First-principles data

Calculations on an ultrathin sheet of PbBr2 with HSE06 yield an electron affinity of 4.04 eV.
Calculations on monoclinic Cs2AuCuO2 (010) in C2/m (5.8-Å-thick slab) with r2SCAN yield an electron affinity of 0.81 eV.
Calculations on orthorhombic SnS (010) in Pnma (6.0-Å-thick slab) with HSE06 yield an electron affinity of 4.11 eV. In the lab, SnS (Pnma) shows an electron affinity of 3.65 eV (single crystal, 300 K, XPS and IPES).
Calculations on orthorhombic HfGeO4 (100) in Cmmm (9.7-Å-thick slab) with PBEsol yield an electron affinity of 7.10 eV.
With PBEsol, we obtain for orthorhombic SbGa2P2As (100) in Imm2 (5.9-Å-thick slab) an electron affinity of 4.72 eV.
Calculations on an ultrathin sheet of rhombohedral BiSbSeTe2 in R3m (1 layer thick) with LDA (remark: doubtful) yield an electron affinity of 4.63 eV.
With PBE, we obtain for cubic Cu2O (111) in Pn-3m (5.0-Å-thick slab) an electron affinity of 4.49 eV. When Cu2O (cuprite, Pn-3m) is measured, the electron affinity is 3.2 eV.
With PBEsol, we obtain for orthorhombic LiMgN (001) (10.0-Å-thick slab) an electron affinity of 2.48 eV.
Calculations on hexagonal BaS (11-20) in P63/mmc (8.7-Å-thick slab) with WC yield an electron affinity of 1.78 eV. In experiments on BaS (cubic, Fm-3m), the electron affinity is 0.84 eV (800 K).
With PBE+D3(BJ), we obtain for an ultrathin sheet of triclinic Sn3Se2S4 in P-1 (1 layer thick) an electron affinity of 5.15 eV.
Calculations on rhombohedral PbSnSTe (11-20) in R3m (4.3-Å-thick slab) with PBEsol yield an electron affinity of 3.51 eV.
Calculations on the (010) surface of GaBO2S in Ima2 (18.0 Å film) with PBE yield an electron affinity of 5.00 eV.